Computed values

HSE06 gives AgBO2 [C2/m] (remark: doubtful: it includes the strain energy of another functional's geometry) a formation enthalpy of -1.59 eV per atom.
r2SCAN gives AlGa2InSb4 [I-4, No. 82] a V/N of 30.5 Å³/atom.
PBEsol predicts that Li2O [Pnma] has a V/N of 7.6 Å³/atom. In experiments on Li2O (Fm-3m), the volume is 8.19 Å³/atom (diffraction).
SCAN predicts that CsRbLi4Cl6 [C2/m] has a CBM effective mass of 0.44 m₀.
GFN1-xTB (tight binding) gives TiSi3C4 [P3m1] a computed minimum vertical band gap of 0.955 eV.
vdW-DF3-opt1 predicts that Ag5Nb [P4/mmm, No. 123] has an electronic DOS in a window of about ±0.2 eV centered on the Fermi energy of 0.527 states/eV per atom.
PBEsol predicts that Zn2MgBeS4 [P-42m, No. 111] has a formation enthalpy of -1.00 eV per atom.
PBEsol+SOC predicts that CrRbS2 [R3m, No. 160] ((10-10) in-plane biaxial strain of -2%) has a max. atomic spin moment m_s of 2.936 μ_B and a maximum absolute local orbital moment of 0.023 μ_B.
MS-B86bl predicts that Co2CaAs2 [P-3m1, No. 164] has an electronic DOS in a window of about ±0.2 eV centered on the Fermi energy of 0.799 states/eV per atom.
GAM gives KZnAs [P63/mmc] a V/N of 28.7 Å³/atom. Measurements on it find a volume of 26.43 Å³/atom (diffraction).
PBEsol predicts that GaIn4N2Sb3 [R3m, No. 160] has a lowest zone-center optical phonon frequency (negative if imaginary) of 20.94 cm-1.
HSE06 gives BiSbO3 [Pna21] a computed minimum vertical band gap of 3.420 eV.